Co2 P2 Ti1 (P-3m1) by HSE => electronic density of states near the Fermi level (within about 0.2 eV) 0.335 states/eV per atom
ordered Ga₀.₆₂₅In₀.₃₇₅Sb (P3m1) by vdW-DF-cx => theoretical band gap 0.0 eV
Al1 As1 In2 P2 (Cm), at 1 GPa by r²SCAN => theoretical band gap 1.4 eV
Al2 Ru1 (Fddd) by r²SCAN => polycrystalline shear wave velocity 4.303 km s⁻¹, Debye temperature from elastic constants 593.4 K; vs lab value: Debye temperature = 520 K (orthorhombic TiSi2 type, ceramic, from elastic constants, ultrasonic pulse echo)
ordered In₀.₄Al₀.₆As (I-4m2), at 1 GPa by rMS-RPBEl => atomic volume 25 Å^3/atom
ordered In₀.₂₅Ga₀.₇₅As₀.₅Sb₀.₅ (R3m) by LAK (remark: doubtful: it includes the strain energy of another functional's geometry) => formation energy per atom -0.3 eV per atom
ordered InAs₀.₈Sb₀.₂ (R3m), -0.75% uniaxial strain along [11-20] by HSE => atomic volume 30 Å^3/atom
Co5 Ge4 Ir2 Ni1 (Fmm2) by HSE (remark: doubtful: the cell isn't fully relaxed) => total magnetic moment per atom 0.7 Bohr magnetons per atom